PBEsol run on Hg2ZnSe3 (space group No. 156), (11-20) slab, 8.4 Å thick finished: ionization potential = 5.45 eV
r2SCAN run on Zr2Si (space group No. 157), Ga_Si center (site 1 of 2), 1-in-9 replacement finished: lattice constant a = 7.398 Å, lattice constant c = 3.783 Å, mean distance from the doped site to its 9 nearest neighbours = 2.808 Å, change in volume per atom = 0.475 %
r²SCAN+SOC run on LaRhGe (space group No. 12), (110) slab, 8.2 Å thick finished: surface energy = 1.38 J/m²
PBEsol run on BaCoSi (space group No. 129), neutral V_Si center, 24-site supercell, all Δμ = 0 relative to the elemental phases finished: formation energy = 3.47 eV
r²SCAN+rVV10 run on Sr2CaNbO6 (space group No. 14), neutral V_O center (site 1 of 3), 40-site supercell, all Δμ = 0 relative to the elemental phases finished: formation energy = -0.58 eV
rev-vdW-DF2 run on MoOI2Cl2 (space group No. 1) finished: volume = 26.3 Å³ per atom
PBEsol run on L12 MnPt3 finished: lattice constant a = 3.873 Å [experimental value: a = 3.897 Å (diffraction)]
r2SCAN run on Ba2Sr2P2O (space group No. 139) finished: formation energy = -1.81 eV per atom
HSE06 run on ZrMoN (space group P4/nmm), (110) surface, 9.0 Å film (remark: doubtful: it includes the strain energy of another functional's geometry) finished: surface energy = 2.12 J/m²
MS-PBEl run on BeCdSSe (space group No. 156), neutral Be_Cd center, 36-site supercell, all Δμ = 0 relative to the elemental phases (remark: doubtful: it includes the strain energy of another functional's geometry) finished: formation energy = -1.16 eV
rVV10 run on Mg2SiO4 (space group No. 36) finished: calculated widest gap near the Fermi level = 4.860 eV, calculated gap between filled and empty levels = 4.860 eV [experimental value: Mg2SiO4 (forsterite, Pnma): band gap = 8.7 eV (300 K, normal-incidence specular reflectance)]
SevenNet-0 (machine-learned potential) run on ScPdNi4 (space group No. 216), Zr_Sc center, 1-in-4 replacement finished: substitution energy = -0.29 eV
r2SCAN run on NbV7Pd (space group No. 44) finished: density = 7.355 g/cm³, mean distance to the nearest neighbour = 2.556 Å, lattice constant a = 3.078 Å, lattice constant b = 9.033 Å, lattice constant c = 9.030 Å, mean distance from Nb to its 8 nearest neighbours = 2.691 Å
r2SCAN run on CsRbIrClBr5 (space group No. 44) finished: density = 4.807 g/cm³, mean distance to the nearest neighbour = 2.727 Å, mean distance from Cs to its 12 nearest neighbours = 3.728 Å, mean distance from Rb to its 12 nearest neighbours = 3.728 Å
HSE06 run on Lu2Ge2O7 (space group C2/m) finished: calculated band gap = 5.71 eV
HISS run on YFe2O4 (space group No. 10), Co_Fe center, 1-in-8 replacement finished: net spin moment of the cell = 1 μB
r2SCAN run on CaTi2O4 (space group No. 63), Cl_O center (next to 2 Ca and 3 Ti), 1-in-24 replacement finished: lattice constant a = 3.106 Å, lattice constant b = 9.785 Å, lattice constant c = 10.14 Å, mean distance from the doped site to its 5 nearest neighbours = 2.465 Å, change in volume per atom = 3.018 %
HSE06 run on TaV3Ga2C2 (space group No. 156) finished: elastic constant C33 = 322.9 GPa, elastic constant C44 = 155.7 GPa, Poisson's ratio (Hill average) = 0.228
r²SCAN+SOC run on Zr2Zn3 (space group P4/mbm), neutral Zr vacancy, 30-atom cell, Zr-rich finished: formation energy = 3.57 eV
r2SCAN run on LaCuRuGe2 (space group F222) finished: elastic Debye temperature = 281.9 K
WC run on CaLa3Te4 (space group No. 194), Se_Te center (next to 3 Ca and 3 La), 12.5% Se doping finished: density of states within about 0.4 eV of the Fermi level = 0.613 states/eV per atom
r²SCAN+SOC run on Hf3ZrC2Sn2 (space group No. 156), neutral Zr_Hf center (site 2 of 3), 32 atoms per supercell finished: density of states within about 0.4 eV of the Fermi level = 0.347 states/eV per atom
SOGGA run on PdTe (space group No. 166), Se_Te center, 1-in-14 replacement (remark: doubtful: it includes the strain energy of another functional's geometry) finished: substitution energy = 0.17 eV
LDA run on SnSb2Te4 (space group R-3m), Au substituting for Sb, 1 in 8 (remark: doubtful: it includes the strain energy of another functional's geometry) finished: substitution energy = 0.72 eV
HSE06 run on HfTiNbN3 (space group No. 156), (11-20) slab, 4.6 Å thick (remark: doubtful: it includes the strain energy of another functional's geometry) finished: surface energy = 2.74 J/m²
LDA run on ScInN2 (space group No. 51), (100) slab, 11.3 Å thick finished: work function = 4.18 eV
SevenNet-0 (machine-learned potential) run on K2Y4Cu4Se9 (space group C2/m), neutral Se interstitial, 38-atom cell, from the pure elements finished: formation energy = 0.42 eV
PBEsol+SOC run on GdAl, (110) film, about 8 Å thick, with In for the outermost Al finished: net magnetic moment = 3.75 μB per atom
HSE06+D3 run on Sb2SeTe2 (space group P-1), sheet, 2 layers finished: calculated smallest direct gap = 0.766 eV [experimental value: bulk Sb2SeTe2 (R-3m): band gap = 0.34 eV (296 K, optical transmission)]
PBEsol run on fergusonite-type EuNbO4 finished: lattice constant a = 7.080 Å, lattice constant b = 11.02 Å, lattice constant c = 5.099 Å
r²SCAN+D3(BJ)-ATM run on In5Al3P3As5 (space group No. 6), neutral V_As center (site 4 of 5), 32 atoms per supercell finished: net spin moment of the cell = 0.926 μB, largest spin moment on one atom = 0.094 μB
r²SCAN+rVV10 run on Ti3Ir2NiGa2Si (space group No. 38) finished: volume = 14.2 Å³ per atom